Calculated properties

- monoclinic LuBr$_2$Cl (C2/m, No. 12): HSE06+D3 average volume per atom 31.0 Å^3/atom
- orthorhombic CoWOF$_6$ (Cmc2$_1$, No. 36): GGA-PBE average volume per atom 14.6 Å^3/atom
- monoclinic Mn$_2$SbF$_7$ (Cm, No. 8): r2SCAN+rVV10 average volume per atom 12.8 Å^3/atom
- tetragonal zirconium fluoride ZrF$_4$ (I4/mmm, No. 139): PBE0 average volume per atom 14.2 Å^3/atom; vs expt.: ZrF4 (P42/m): volume 12.04 Å³/atom (293 K, diffraction)
- tetragonal CoCrAsO$_6$ (P4$_2$nm, No. 102): GGA-PBE average volume per atom 9.4 Å^3/atom
- orthorhombic potassium calcium manganese oxide KCaMnO$_4$ (Cmcm, No. 63): r2SCAN+U average volume per atom 14.8 Å^3/atom
- cubic Rb$_2$Te: r2SCAN+rVV10 average volume per atom 50.7 Å^3/atom
- rhombohedral BeB$_2$O$_4$ (R$\bar{3}$, No. 148): HSE06 average volume per atom 7.0 Å^3/atom
- monoclinic potassium sodium platinum arsenide KNaPtAs$_2$ (P2$_1$/c, No. 14): r²SCAN average volume per atom 21.7 Å^3/atom
- monoclinic LiBePO$_4$ (Pc, No. 7): HSE06 average volume per atom 10.0 Å^3/atom
- trigonal cesium thorium chloride Cs$_2$ThCl$_6$ (P$\bar{3}$m1, No. 164): r2SCAN0 average volume per atom 34.2 Å^3/atom; vs expt.: volume 33.68 Å³/atom (diffraction)
- monoclinic NaMnBO$_3$ (C2/c, No. 15): r2SCAN+U average volume per atom 10.8 Å^3/atom
- monoclinic copper cadmium oxide Cu$_2$CdO$_4$ (C2/m, No. 12): r2SCAN+rVV10 average volume per atom 11.3 Å^3/atom
- tetragonal Ca-Fe-Sn compound CaFeSn (P4/nmm, No. 129): r²SCAN average volume per atom 23.7 Å^3/atom
- PtCuAl3 (P3m1): GGA-PBE average volume per atom 15.8 Å^3/atom
- rhombohedral bismuth gallium oxide BiGaO$_3$ (R3c, No. 161): r²SCAN average volume per atom 12.1 Å^3/atom
- KSrBi (Pnma): r2SCAN+rVV10 average volume per atom 41.0 Å^3/atom
- Cs2TaBr4F2 (C2/m): r2SCAN+rVV10 average volume per atom 31.7 Å^3/atom
- monoclinic samarium magnesium palladium oxide Sm$_2$MgPdO$_6$ (P2$_1$/c, No. 14): GGA-PBE average volume per atom 12.1 Å^3/atom
- Ra2AcBiO6 (R3): r2SCANh average volume per atom 18.9 Å^3/atom
- Ta2NbI7 (Immm), no spin: r2SCAN+rVV10 average volume per atom 34.9 Å^3/atom
- orthorhombic potassium titanium sulfide K$_2$TiS$_3$ (Cmc2$_1$, No. 36): GGA-PBE average volume per atom 27.3 Å^3/atom
- rhombohedral PdGeF$_6$ (R$\bar{3}$, No. 148): r2SCAN+rVV10 average volume per atom 12.0 Å^3/atom
- orthorhombic rubidium titanium chloride RbTiCl$_4$ (Cmcm, No. 63): r2SCAN+U+rVV10 average volume per atom 27.6 Å^3/atom
- rhombohedral La-Fe-Co-Zn compound La$_2$Fe$_2$Co$_{12}$Zn$_3$ (R32, No. 155): r²SCAN average volume per atom 13.8 Å^3/atom
- Cs4Fe4O7Cl2 (P-3): GGA-PBE average volume per atom 24.5 Å^3/atom
- cubic Rh-Pb compound RhPb (Pm$\bar{3}$m, No. 221): r²SCAN average volume per atom 18.7 Å^3/atom; vs expt.: RhPb (P6/mmm): volume 20.61 Å³/atom (diffraction)
- Pb2PdI6 (P2_1/c, No. 14): r2SCAN+rVV10 average volume per atom 35.9 Å^3/atom
- rhombohedral Zr-Cu-Al compound Zr$_2$CuAl$_3$ (R$\bar{3}$m, No. 166): r²SCAN average volume per atom 16.9 Å^3/atom
- hexagonal thallium mercury fluoride TlHgF$_3$ (P6$_3$mc, No. 186): HSE06 average volume per atom 24.4 Å^3/atom
- tetragonal silver manganese iron selenide AgMn$_2$FeSe$_4$ (I$\bar{4}$, No. 82): r²SCAN average volume per atom 24.4 Å^3/atom
- Sr2Be3O5 (P-6), no spin: r²SCAN average volume per atom 12.4 Å^3/atom